Calculations on ordered Na0.8Li0.2H (Immm) with HSE06 yield a computed minimum direct energy gap of 4.92 eV.
With HSE06, we obtain for PbZn2F6 (P-31m) a computed minimum direct energy gap of 6.16 eV.
Experimentally, MgTe (F-43m) has a band gap of 3.6 eV. Calculations on MgTe (F-43m) with HSE06 yield a computed minimum direct energy gap of 3.27 eV.
With HSE06, we obtain for BaCdSbF (P4/nmm) a computed minimum direct energy gap of 0.87 eV.
With r2SCAN+rVV10, we obtain for HgCo2S4 (Fd-3m) a computed minimum direct energy gap of 0.95 eV.
With HSE06, we obtain for Mg2NbN3 (C2/m) a computed minimum direct energy gap of 2.17 eV.
As measured, Sc2S3 (Fddd) has a band gap of 2.8 eV. With HSE06, we obtain for Sc2S3 (scandium(III) sulfide) (R-3c) a computed minimum direct energy gap of 2.80 eV.
Calculations on MgCdGe2As4 (I-4) with HSE06 yield a computed minimum direct energy gap of 1.11 eV.